DFT results

Formula; Space group; Method; Average volume per atom [Å3/atom]; experiment
IrTi₃; Immm, orthorhombic; r²SCAN+rVV10; 15; IrTi3 (Pm-3n): volume 15.71 Å³/atom (diffraction)
Al₄Ga₂PNAs₄; Cm, monoclinic; GGA-PBEsol; 20; -
BaAu2Sb2; P21/m; GGA-PBEsol; 26; -
SiSe2; C2221; r²SCAN; 29; SiSe2 (Ibam): volume 28.28 Å³/atom (diffraction)